Calculations on LuCuBeP2 [#164] (spin polarisation off) with DFT-r2SCAN yield a bulk modulus of 103 GPa.
Calculations on BiAu3S3 [R3c] with DFT-r2SCAN yield a bulk modulus of 36 GPa.
Calculations on Co2B [#180] with DFT-r2SCAN yield a bulk modulus of 283 GPa.
With DFT-r2SCAN, we obtain for Ti4Be3Si3 [#38] a bulk modulus of 142 GPa.
Calculations on V2CrB2 [#127] with DFT-r2SCAN yield a bulk modulus of 263 GPa.
With r2SCAN+rVV10, we obtain for Rb2NaAu3Bi2 [#10] a bulk modulus of 23 GPa.
Calculations on MgTiF6 [Fm-3m] with DFT-PBE yield a bulk modulus of 76 GPa.
With DFT-r2SCAN, we obtain for Zr3Ni2Be4 [#12] a bulk modulus of 130 GPa.
With DFT-r2SCAN, we obtain for Zr4Re7Si6 [#229] (spin polarisation off) a bulk modulus of 228 GPa.
With DFT-r2SCAN, we obtain for Ce7O12 [R-3] a bulk modulus of 146 GPa.
With DFT-r2SCAN, we obtain for CaGa2As2 [#166] a bulk modulus of 62 GPa.
Calculations on EuVHO2 [#123] with DFT-r2SCAN yield a bulk modulus of 146 GPa.
With r2SCAN+rVV10, we obtain for Tl2ZrF6 [#225] a bulk modulus of 24 GPa.
Calculations on NaAl2F7 [#74] with DFT-r2SCAN yield a bulk modulus of 74 GPa.
With r2SCAN+rVV10, we obtain for K4Zn3Ga2Sb3 [#187] a bulk modulus of 29 GPa.
Calculations on PdAuSn8 [C222] with DFT-r2SCAN yield a bulk modulus of 62 GPa.
With DFT-PBE, we obtain for NaCl-type ScS a bulk modulus of 100 GPa.
Calculations on CaNdAlO4 [#129] with r2SCAN+rVV10 yield a bulk modulus of 175 GPa.
Calculations on norbergite-type Fe3BO6 with r2SCAN+U yield a bulk modulus of 197 GPa.
With DFT-r2SCAN, we obtain for ScVO4 [#63] a bulk modulus of 91 GPa. In experiments on ScVO4 (zircon, I41/amd), the bulk modulus is 178 GPa (300 K, high-pressure powder XRD).
With DFT-r2SCAN, we obtain for Heusler ScPd2Al [#225] a bulk modulus of 143 GPa.
With DFT-r2SCAN, we obtain for LuScBe2Ga2 [#187] a bulk modulus of 93 GPa.
Calculations on ScZr3 [#194] with DFT-r2SCAN yield a bulk modulus of 85 GPa.
Calculations on SrEuOs4P4 [#123] with DFT-r2SCAN yield a bulk modulus of 101 GPa.